First-principles data

Compound & Symmetry & System & Method & Remark & Work function Φ [eV] & experiment \\
\hline
Nb2WCN2 & P3m1 & (11-20) surface, 8.8 Å film & r2SCAN meta-GGA & - & 4.30 & - \\
LaAu2 & P6/mmm & (10-11) surface, 5.4 Å film & DFT (PBEsol) & - & 3.42 & - \\
monoclinic SnTiS$_4$ & Cm & 2D slab, 1 layer thick & DFT-LDA & doubtful & 6.49 & - \\
L12 ZnPt$_3$ & Pm-3m & (111) face, 11.2 Å thick film & DFT (PBE) & - & 5.16 & - \\
bcc indium metal & - & (110) face, 16.2 Å thick film & DFT (PBE) & - & 3.91 & In (I4/mmm): work function 4.02 eV \\
WC-type tantalum monocarbide & - & (11-20) face, 6.0 Å thick film & DFT (PBEsol) & - & 4.01 & TaC (Fm-3m): work function 3.8 eV \\
rhombohedral TaVC$_2$ & R-3m & (10-10) face, 3.6 Å thick film & DFT (PBE) & - & 3.94 & - \\
monoclinic ordered NiGe$_{0.5}$Si$_{0.5}$ & P2$_1$ & (100) face, 14.0 Å thick film & revPBE & - & 4.34 & - \\
cubic nickel monoaluminide & P2$_1$3 & (001) face, 6.9 Å thick film & DFT (PBE) & - & 4.41 & NiAl (Pm-3m): work function 4.8 eV (single crystal, (110) face) \\
orthorhombic WVSi$_4$ & Cmmm & (010) face, 7.8 Å thick film & DFT (PBEsol) & - & 4.35 & - \\
orthorhombic NiPdFe & Imm2 & (010) face, 8.8 Å thick film & BLYP & - & 4.03 & - \\
C & - & F substituting for C in a sheet, 1 in 32 & DFT (PBEsol) & doubtful: the k-mesh, or the interpolation on it, may be too coarse & 4.88 & - \\
1T-TiSe2 & P-3m1 & sheet, 2 layers & DFT (PBE) & - & 5.33 & - \\
orthorhombic GaIn$_2$AsSb$_2$ & Imm2 & (010) face, 13.5 Å thick film & DFT (PBE) & - & 4.49 & - \\
cubic titanium dihydride & - & (111) face, 12.8 Å thick film & r2SCAN meta-GGA & - & 4.09 & - \\
MoSSe & - & $\mathrm{As_{S}}$ in a sheet, 25% As substitution & DFT (PBEsol) & doubtful & 5.23 & - \\